Computed values

AsI3 [P21/c] by r2SCAN+D4 -> volume 39.8 Å³ per atom; vs measured: AsI3 (R-3): volume = 40.19 Å³/atom (diffraction)
NbScRa$_2$O$_6$ [Pma2, no. 28] by HSE06 -> computed least direct gap 3.63 eV